Computed values

r2SCAN+SOC gives GaGdO3 in Cmcm a net magnetic moment μ of 1.40 μB/atom.
HSE03 predicts that F1 O1 V1 in P4_12_12, No. 92 has a net magnetic moment μ of 0.67 μB/atom.
r2SCAN gives Al2 La3 O9 Ti1 in P-3m1, No. 164 (biaxial ε∥ = +3%, (11-20) plane) a net magnetic moment μ of 0.07 μB/atom.
PBEsol predicts that Al1 Co4 Ge1 Mn2 in R-3m, No. 166 has a net magnetic moment μ of 1.13 μB/atom.
r2SCAN+SOC predicts that L12 Fe3Ga ([111] axis strained uniaxially by -2.25%) has a net magnetic moment μ of 1.79 μB/atom.
TPSSh predicts that Mn1 Se1 in P-3m1, No. 164 (biaxial ε∥ = +2%, (0001) plane) has a net magnetic moment μ of 0.00 μB/atom.
TM gives Co1 Ni5 in Cmmm, No. 65 a net magnetic moment μ of 0.84 μB/atom.
r2SCAN predicts that Mn2 S3 in R-3c, No. 167 (biaxial ε∥ = -1%, (0001) plane) has a net magnetic moment μ of 0.00 μB/atom.
PBEsol gives Mn1 Pt15 in Pm-3m, No. 221 a net magnetic moment μ of 0.22 μB/atom.
mBEEF gives Ir1 Mn1 O4 in P2/m, No. 10 (biaxial ε∥ = +1%, (100) plane) (remark: doubtful) a net magnetic moment μ of 0.34 μB/atom.
LDA gives Se3 V2 in R-3, No. 148 a net magnetic moment μ of 0.19 μB/atom.
PBEsol predicts that MnCr6Al6 in Immm (remark: doubtful) has a net magnetic moment μ of 0.29 μB/atom.
PBEsol predicts that Ca2VO4 in I4/mmm has a net magnetic moment μ of 0.11 μB/atom.
PBEsol predicts that Co1 Ti1 in Pm-3m, No. 221 ([111] axis strained uniaxially by -1.2%) (remark: doubtful) has a net magnetic moment μ of 0.33 μB/atom.
HSE06 gives CsUZrTe5 in Pmma (remark: doubtful) a net magnetic moment μ of 0.23 μB/atom.
HSE06 gives CsCrSO6 in P312 (spins up-up-down) a net magnetic moment μ of 0.04 μB/atom.
r2SCAN gives Fe5 Mn2 Ti1 in I4/mmm, No. 139 (biaxial ε∥ = +3%, (001) plane) (remark: doubtful) a net magnetic moment μ of 2.41 μB/atom.
PBEsol predicts that Au1 Ti1 in Pm-3m, No. 221 (same cell size and shape as WAu) (remark: doubtful) has a net magnetic moment μ of 0.42 μB/atom.
PBEsol predicts that Fe2 Mn1 Ni2 Pt1 in P4mm, No. 99 (remark: doubtful) has a net magnetic moment μ of 0.00 μB/atom.
LDA gives LiNbO3-type TiMnO3 (biaxial ε∥ = -0.8%, (0001) plane) a net magnetic moment μ of 0.00 μB/atom.
vdW-DF2 gives tetragonal Rh2CoSb a net magnetic moment μ of 0.48 μB/atom. In experiments on it, the saturation moment per atom is 0.65 μB (tetragonal D0_22 Heusler, single crystal, 2 K, magnetometry).
PBEsol gives Ba2 Fe1 Nb1 O6 in P4/mmm, No. 123 (P4/mmm site ordering, fraction of unlike pairs = 33%) a net magnetic moment μ of 0.38 μB/atom.
HSE06 gives Se4 Sr2 V1 in I4/mmm, No. 139 a net magnetic moment μ of 0.14 μB/atom.
r2SCAN predicts that Ag3 Co3 Cu1 Rh1 in P-4m2, No. 115 has a net magnetic moment μ of 0.83 μB/atom.